Q: What does HSE give for Zn<sub>2</sub>LaBiO<sub>6</sub> (space group R-3) ([11-20], [1-100] shear strain component = +1.8%)?
A: The calculated smallest direct gap is 3.443 eV, the energy relative to the unstrained cell is 0.870 meV/atom and the shear stress is 1.085 GPa.

Task: estimate the HSE result for orthorhombic CsPbBr3 (space group Pnma) (-2.4% uniaxial strain along [010]).
Answer: calculated smallest direct gap 3.915 eV and median energy of the optical transitions 6.953 eV

Task: estimate the HSE06+D3(BJ) result for C<sub>6</sub>H<sub>4</sub>BrN<sub>3</sub> (space group Fdd2).
Answer: calculated smallest direct gap 4.206 eV and hole mass (harmonic mean over directions) 4.562 m_e

Task: estimate the HSE06+D3 result for MgSn<sub>2</sub>O<sub>3</sub> (space group C2/m) ((001) plane strained biaxially by -3%, remaining dimensions unchanged).
Answer: calculated smallest direct gap 2.493 eV, hole mass (harmonic mean over directions) 0.827 m_e, energy relative to the unstrained cell 17.02 meV/atom and mean in-plane stress, positive in tension -5.647 GPa

Task: estimate the GGA-PBEsol result for CaSnO3 (space group R-3).
Answer: calculated smallest direct gap 3.345 eV

Q: What does HSE06+D3 give for C14H14Cl2N2O4Pt (space group C2/c) (at 1.5 GPa)?
A: The calculated smallest direct gap is 3.395 eV.

Task: estimate the LDA result for Sr<sub>2</sub>HfPtO<sub>6</sub> (space group Fm-3m) (under an applied pressure of 10 GPa).
Answer: calculated smallest direct gap 2.041 eV

When Ba2BiTaO6 (R-3) is measured, the band gap is 3.2 eV (film, 40 nm, optical absorption).
Task: estimate the r²SCAN result for monoclinic Ba<sub>2</sub>BiTaO<sub>6</sub> (-0.75% strain applied along the [001] axis).
Answer: calculated smallest direct gap 2.899 eV

Q: What does revM06 give for SiBr4 (space group I-43m) (at 2 GPa)?
A: The calculated smallest direct gap is 7.022 eV.

Q: What does GLLB-SC give for Ta<sub>2</sub>SnO<sub>6</sub> (space group C2/c) (-3% biaxial strain parallel to (010))?
A: The calculated smallest direct gap is 3.092 eV.

Task: estimate the HSE result for Sr<sub>2</sub>Bi<sub>2</sub>O<sub>2</sub>Se<sub>3</sub> (space group C2/m).
Answer: calculated smallest direct gap 1.803 eV

Q: What does HSE06+D3 give for Zr<sub>2</sub>SOH<sub>2</sub>Br<sub>2</sub> (space group Pm) ([100], [010] shear strain component = +3.6%)?
A: The calculated smallest direct gap is 3.553 eV, the median energy of the optical transitions is 7.091 eV, the energy relative to the unstrained cell is 5.007 meV/atom and the shear stress is 2.573 GPa.

Task: estimate the HSE06+D3 result for tetragonal CHN (space group I4mm) (under an applied pressure of 0.5 GPa).
Answer: calculated smallest direct gap 8.659 eV

Task: estimate the HSE result for K<sub>3</sub>Mg<sub>2</sub>F<sub>7</sub> (space group I4/mmm) (-2% biaxial strain parallel to (001)).
Answer: calculated smallest direct gap 9.414 eV

Task: estimate the HSE result for CdZnTe2 (space group P-4m2) (+2% uniaxial strain along [110]).
Answer: calculated smallest direct gap 1.688 eV, median energy of the optical transitions 5.239 eV, energy relative to the unstrained cell 1.246 meV/atom and uniaxial stress, positive in tension 0.690 GPa

Measurements on Mo0.25W0.75S2 (alloy, P63/mmc) find a band gap of 2.27 eV (1 layer, 300 K, scanning tunnelling spectroscopy).
Q: What does HSE give for W3MoS8 (space group Imm2) (at 4 GPa)?
A: The calculated smallest direct gap is 2.068 eV.